Computed values

Na2O2 (P-62m) | r2SCAN+rVV10 | calculated band-gap energy 2.47 eV
rocksalt tin telluride (Fm-3m) | r2SCAN+rVV10, corrected for spin-orbit coupling | ΔH_f -0.27 eV/atom [measured: formation enthalpy -59.4 kJ/mol]
LiN3 (lithium azide) (C2/m) | revPBE+D3 | calculated band-gap energy 3.61 eV
hexagonal Laves phase LaOs2 | BLYP | spin magnetic moment μ_S on the osmium atom 0.00 μB
Th3P4-type La3Se4 | r2SCAN+D4 | ΔH_f -2.32 eV/atom [measured: formation enthalpy -1340 kJ/mol (298 K)]
Ba3Gd2P4S16 (Pbcn) | B3LYP | ΔH_f -1.34 eV/atom
Na2In2SiS6 (Cc) | SCAN | calculated direct band gap 2.80 eV [measured: band gap 3.27 eV (monoclinic)]
Nb2CAs MAX phase | revTPSS | single-crystal elastic constant C33 352 GPa | single-crystal elastic constant C44 182 GPa | single-crystal elastic constant C66 117 GPa